Simulation summary

Crystal, Symmetry, Case, Theory, Remark, Result, measured
trigonal Ga₆P₂AsSb₃, P3m1, +2.4% uniaxial strain along [0001], DFT-PBEsol, -, volume per atom 25.0 Å³ per atom, -
trigonal Sc₃As₂S, P-3m1, +2.4% biaxial strain in the (0001) plane, hybrid DFT (HSE06), -, DOS within ~0.2 eV of EF 0.260 states/eV per atom; energy difference ΔE with respect to the unstrained lattice 12.45 meV/atom; average of the two in-plane principal stresses (tension taken as positive) 4.087 GPa, -
tetragonal WPt₂Cu, P4/mmm, -, DFT (r2SCAN), -, volume per atom 14.4 Å³ per atom, -
tetragonal YSc₂InN₄, P4/mmm, -, DFT-PBEsol, -, volume per atom 12.4 Å³ per atom, -
tetragonal V₆TaMo, P4/mmm, -, DFT-PBEsol, -, DOS within ~0.2 eV of EF 1.587 states/eV per atom, -
pyrite-type SnO2, Pa-3, -, DFT (r2SCAN), -, length of lattice vector a 5.101 angstrom; density 7.543 g/cm3; mean nearest-neighbour distance 2.083 angstrom, "SnO2 (rutile, P42/mnm): density 6.994 g/cm³"
rhombohedral Mg₂SCl₂, R-3m, -, PET-OMat-S+D3(BJ) (machine-learned potential), -, c44 12.14 GPa; Poisson's ratio (Voigt–Reuss–Hill average) 0.242, -
trigonal KYS₂, P-3m1, -, DFT (r2SCAN), -, lowest optical phonon frequency at Γ (imaginary shown as negative) 83.46 cm^-1; average high-frequency dielectric constant 4.362; mean long-wavelength refractive index 2.088; birefringence Δn (ne − no) -0.231, -
hexagonal Ni₆GeSi₂, P-6, -, DFT (r2SCAN), -, phonon-limited basal-plane resistivity at 300 K 19.46 uOhm cm; phonon-limited electrical resistivity ρc at 300 K 12.84 uOhm cm; electron-phonon coupling constant λ 0.233; mean free path of electrons at 300 K 10.15 nm, -
orthorhombic TaTiCN, Pmn2₁, -, DFT (r2SCAN), -, density 10.20 g/cm3; mean nearest-neighbour distance 2.148 angstrom; length of lattice vector a 3.017 angstrom; b-axis length 5.256 angstrom; c 5.231 angstrom; mean bond length between the Ti site and its 6 nearest neighbours 2.171 angstrom, -
tetragonal CaAgAsO₄, I-4, -, vdW-DF-cx, doubtful: it relaxed to a cell whose proportions differ from the given one's by over 8%, volume per atom 17.6 Å³ per atom, -
orthorhombic Ta₃WCo₂, Fmm2, -, hybrid DFT (HSE06), without LO-TO splitting, maximum zone-center phonon frequency (no LO-TO splitting) 360 cm^-1, -
rhombohedral Zr₂AlC, R3m, -, hybrid DFT (HSE06), -, theoretical Eg 0.00 eV, -
tetragonal ordered Cd₀.₂₅Hg₀.₂₅Zn₀.₅Se, P-42m, on the lattice of CdHgZn2S4, hybrid DFT (HSE06), without LO-TO splitting, maximum zone-center phonon frequency (no LO-TO splitting) 260 cm^-1, -
tetragonal SnSi₁₁, P-4m2, -, DFT (r2SCAN), -, density 2.796 g/cm3; mean nearest-neighbour distance 2.381 angstrom; length of lattice vector a 3.906 angstrom; c 16.64 angstrom; mean bond length between the Sn site and its 4 nearest neighbours 2.537 angstrom, -
monoclinic CaO₂ (calcium peroxide), C2/c, -, BLYP+D3(BJ), -, maximum zone-centre vibrational frequency of the computational cell 814.9 cm^-1, -
1T-titanium diselenide, -, -1.2% uniaxial strain along [1-100], HSE06+D3(BJ), -, theoretical Eg 0.00 eV, "unstrained TiSe2 (1T, normal state (1x1x1), P-3m1): band gap 0.08 eV (300 K, ARPES)"
trigonal CdSn₂Se₂Te, P3m1, +3% biaxial strain in the (0001) plane, r2SCAN-L, -, energy difference ΔE with respect to the unstrained lattice 10.54 meV/atom; average of the two in-plane principal stresses (tension taken as positive) 1.890 GPa, -
rhombohedral In₅N₄P, R3m, -, rev-vdW-DF2, -, DOS within ~0.2 eV of EF 0.064 states/eV per atom, -
hexagonal Mn₂Ge, P6₃/mmc, +4.5% shear strain between [0001] and [11-20], HISS, -, DOS within ~0.2 eV of EF 0.458 states/eV per atom; electron spin polarization in an energy window around EF -39.24 %; largest local spin magnetic moment μ_spin 4.500 μ_B, -
tetragonal HfSiO₄ (hafnium silicate), I4₁/amd, +2% biaxial strain in the (100) plane, hybrid DFT (HSE06), -, theoretical Eg (direct) 7.392 eV, -
Ag3PO4, I-42m, -, SCAN+rVV10, -, volume per atom 14.0 Å³ per atom, Ag3PO4 (P-43n): volume 13.68 Å³/atom (diffraction)
monoclinic Ca₂AuCu₃, Cm, -, DFT-PBEsol, -, lowest optical phonon frequency at Γ (imaginary shown as negative) 80.99 cm^-1; electron-phonon coupling constant λ 0.192; mean free path of electrons at 300 K 16.90 nm, -
orthorhombic B₅PAs₂Sb₂, Imm2, -, optPBE-vdW, -, E_form 0.15 eV atom⁻¹, -